| compound | space group | system | theory | calculated band gap [eV] | experiment |
|---|---|---|---|---|---|
| F | Cmce, no. 64 | at 8 GPa | HSE06+D3 | 6.14 | - |
| EuCu4P3 | P4/mmm, no. 123 | - | optPBE-vdW | 0.00 | - |
| In2SiO5 | Pnma | - | HSE06 | 4.00 | - |
| Ba2BiTaO6 | C2/m, no. 12 | -3% biaxial strain in the (010) plane | GLLB-SC | 4.13 | Ba2BiTaO6 (R-3): band gap 3.2 eV (film, 40 nm, optical absorption) |